Computed values

Al3Cu in I4/mmm | GGA-PBE | calculated band gap Eg 0.0 eV
BePbSTe in R3m | r²SCAN+rVV10 | calculated band gap Eg 0.0 eV
ScGaTe3 in P3m1, on the lattice of ScInTe3 | PBE+D3(BJ) (remark: doubtful: the gap is so narrow that the bands may be crossed or inverted) | calculated band gap Eg 0.0 eV
ZrTi2NbO8 in P-1 | GGA-PBE | calculated band gap Eg 0.0 eV
YSc2InN4 in C2/m | DFT-LDA | calculated band gap Eg 0.8 eV
CaSnO3 (calcium stannate) in R-3 | HSE06@PBE | calculated band gap Eg 4.7 eV; vs experimental value: band gap = 4.4 eV (powder, optical absorption)
WMo3SSe7, sheet, -2% biaxial strain in its plane | HSE06@PBE | calculated band gap Eg 2.1 eV
SnSi2O6 in C222 | HSE06@PBE | calculated band gap Eg 5.2 eV
Y2O3 (yttrium oxide) in R-3c | WC | calculated band gap Eg 4.4 eV; vs experimental value: Y2O3 (Ia-3): band gap = 5.8 eV
Nb2CN in P4/mmm, +1% biaxial strain in the (001) plane, other dimensions held | DFT-LDA | calculated band gap Eg 0.0 eV
WZ aluminum arsenide, biaxially strained by +3% in the (0001) plane | GGA-PBEsol | calculated band gap Eg 1.1 eV; vs experimental value: unstrained AlAs (F-43m): band gap = 2.16 eV (298 K)
ordered Hf0.5Zr0.5O2 in I4_1/a | HSE06@PBE | calculated band gap Eg 6.3 eV